DFT results

formula & symmetry & case & method & remark & result & experiment \\
\hline
Ge3Si & Pmma & - & BLYP & - & lowest Γ-point phonon frequency excluding acoustic modes (imaginary reported as negative) 69.68 cm^-1 & - \\
CaMgPH & R-3m & +2% biaxial strain in the (11-20) plane & PBEsol & - & lowest Γ-point phonon frequency excluding acoustic modes (imaginary reported as negative) 116.5 cm^-1 & - \\
AsGa$_{3}$NP & Cm & - & PET-MAD-S 1.6 (machine-learned potential) & - & V/N 17.6 Å³/atom & - \\
Mg$_{6}$O$_{7}$Zn & R-3m & at 8 GPa & mTASK & - & calculated energy gap 5.81 eV & - \\
AlBaCdGa$_{2}$ & I-4m2 & - & r²SCAN & - & mass density 5.838 g/cm3; mean NN distance 2.843 Å; unit cell dimension a 4.555 Å; c-axis lattice parameter 11.41 Å; average of the 4 shortest interatomic distances from the Cd site 2.751 Å & - \\
As$_{2}$CdO$_{6}$Pb & R3 & - & SevenNet-l3i5 (machine-learned potential) & - & elastic modulus C$_{44}$ 1.57 GPa; ν$_{VRH}$ 0.374; isotropic aggregate V$_{P}$ 2.523 km/s; v$_{t}$ (polycrystal) 1.131 km/s; θ$_{D}$ from elastic constants 145.5 K & - \\
Co$_{2}$MoNb$_{2}$Ta & Cmmm & - & MACE-MPA-0 (machine-learned potential) & - & shear modulus (VRH average) 54.97 GPa; E$_{VRH}$ 151.3 GPa; ν$_{VRH}$ 0.376; isotropic aggregate V$_{P}$ 5.120 km/s; v$_{t}$ (polycrystal) 2.283 km/s; θ$_{D}$ from elastic constants 309.3 K & - \\
CdTe$_{4}$Zn$_{3}$ & P-43m & - & HSE06 & - & V/N 30.5 Å³/atom & - \\
vanadium tetraphosphide (VP$_{4}$) & C2/c & - & HSE06 & - & V/N 15.3 Å³/atom & - \\
Ga2Al3P4As & Imm2 & at 8 GPa & PBEsol & - & lowest Γ-point phonon frequency excluding acoustic modes (imaginary reported as negative) 67.67 cm^-1 & - \\
BMg & R-3m & - & PET-OMat-S (machine-learned potential) & - & V/N 12.6 Å³/atom & - \\
AsO$_{4}$Ta & Cm & - & HSE06 & - & heat of formation -2.09 eV per atom & - \\
γ''-NbNi3 & I4/mmm & -0.5% uniaxial strain along [110] & PET-OMat-S (machine-learned potential) & - & V/N 12.4 Å³/atom & unstrained NbNi3 (I4/mmm): volume 12.14 Å³/atom (diffraction) \\
Al$_{2}$In$_{2}$NSb$_{3}$ & P3m1 & - & HSE06 & - & calculated energy gap 0.00 eV & - \\
zinc hexafluorozirconate (ZnZrF$_{6}$) & R-3 & uniaxially strained by +0.8% along [0001] & PBEsol & without LO-TO splitting & maximum zone-center phonon frequency (no LO-TO splitting) 651 cm^-1 & - \\
LuO$_{4}$Sb & C2/c & - & PBEsol & - & heat of formation -2.39 eV per atom & - \\
Be2Hg2STe3 & Pmm2 & -3% biaxial strain in the (001) plane & HSE06 & - & calculated energy gap 0.82 eV & - \\
Cd$_{2}$HgMgSe$_{4}$ & P3m1 & - & r2SCAN+D3(BJ) & - & V/N 27.9 Å³/atom & - \\
GeIrTi & P-6m2 & uniaxially strained by -1.5% along [0001] & r²SCAN & - & lowest Γ-point phonon frequency excluding acoustic modes (imaginary reported as negative) 114.7 cm^-1 & - \\
Cl$_{3}$IPt & C2/m & +1.2% biaxial strain parallel to (001) & PET-MAD-S 1.6+D3(BJ) (machine-learned potential) & doubtful & E$_{strained}$ − E$_{unstrained}$ 1.093 meV/atom; direction-averaged in-plane stress σ$_{ip}$ (positive for tension) 0.601 GPa & - \\
gallium(II) sulfide (GaS) & Pnnm & uniaxially strained by +2% along [100] & r²SCAN & - & low-frequency dielectric constant 10.2 & unstrained GaS (P63/mmc): static permittivity 8.63 (average over crystal directions) \\
Mo4V2C3 & P31m & - & optB88-vdW & - & heat of formation -0.28 eV per atom & - \\
open-framework silicon (Si24) & - & +0.5% biaxial strain parallel to (010) & GFN1-xTB (tight binding) & - & V/N 23.9 Å³/atom & unstrained Si (Fd-3m): volume 20.02 Å³/atom (diffraction) \\
Ca$_{2}$Sb$_{2}$Sr & P-3m1 & - & N12-SX & - & calculated smallest direct gap 2.379 eV & - \\
Rb4Au4Se2TeS & Imm2 & at 2 GPa & r²SCAN & - & V/N 30.3 Å³/atom & - \\
IrSrZn$_{2}$ & R3m & -3% biaxial strain parallel to (0001) & HSE12s & - & calculated energy gap 0.00 eV & - \\
AgEuFSe & P4/nmm & uniaxially strained by +1% along [110] & PET-OMat-S (machine-learned potential) & - & lowest Γ-point phonon frequency excluding acoustic modes (imaginary reported as negative) 36.02 cm^-1 & - \\
tungsten(VI) oxide (WO$_{3}$) & Pbcn & uniaxially strained by +1% along [100] & PBEsol & - & lowest Γ-point phonon frequency excluding acoustic modes (imaginary reported as negative) 16.01 cm^-1 & - \\
Ba2ZrPbO6 & I4/m & - & r²SCAN & - & conduction-band effective mass 0.37 m0 & - \\
B33 HfPt & Cmcm & - & optB88-vdW & doubtful: it includes the strain energy of another functional's geometry & heat of formation -1.17 eV per atom & formation enthalpy -1.171 eV/atom (experimental value quoted from Gachon et al.) \\
CaYZn & Cm & - & SevenNet-0 (machine-learned potential) & - & maximum zone-centre phonon frequency ω$_{max}$ of the modelled cell 154.6 cm^-1 & - \\
CdCuGaS$_{3}$ & Cm & - & SOGGA & - & heat of formation -0.57 eV per atom & - \\